Simulation summary

With HSE06@PBE, we obtain for a two-dimensional crystal of CaI₂ (calcium iodide) a computed lowest direct bandgap of 5.794 eV. Measurements on ZnTe (F-43m) find a band gap of 2.25 eV (cubic, 300 K). Calculations on ZnTe (zinc telluride) with PBE+D3(BJ) yield a computed lowest direct bandgap of 1.217 eV. With RPBE, we obtain for AlInSc₂N₄ [Cm] (P = 2.5 GPa) a computed lowest direct bandgap of 1.633 eV. Calculations on LuF₃ (lutetium fluoride) [P3̄c1] (uniaxial [0001] strain of +2.4%) with HSE06@PBE yield a computed lowest direct bandgap of 10.68 eV. With GW (G0W0@PBEsol), we obtain for ScAlN2 [P3m1] (at 5 GPa) a computed lowest direct bandgap of 4.563 eV. With HSE06@PBE, we obtain for Cd₄S₂SeTe [Cm] (uniaxial [010] strain of -1.5%) a computed lowest direct bandgap of 1.125 eV. With DFT (LDA), we obtain for GeSiN₂O [Cc] a computed lowest direct bandgap of 3.754 eV. Calculations on B₈N₇Sb [Fmm2] with vdW-DF-cx yield a computed lowest direct bandgap of 1.422 eV. With AM05+U, we obtain for TiSi₂O₆ [C2] ((001) biaxial strain, ε = -1.6%) a computed lowest direct bandgap of 4.458 eV. As measured, GaP0.5As0.5 (alloy, F-43m) has a smallest direct gap of 2.04 eV (polycrystal, 1e+17 carriers per cm³, 300 K, electroreflectance). Calculations on CuAu-ordered Ga₂AsP with PW91 yield a computed lowest direct bandgap of 0.773 eV. As measured, SiO2 (P42/mnm) at ambient pressure has an optical gap of 8.75 eV (single crystal, 290 K, optical absorption threshold). With HSE06@PBE, we obtain for stishovite (silica) [P4₂/mnm] (P = 8 GPa) a computed lowest direct bandgap of 7.892 eV. With PBEsol0, we obtain for Al₂AsSb [R3m] ((0001) biaxial strain, ε = -0.75%) a computed lowest direct bandgap of 1.856 eV.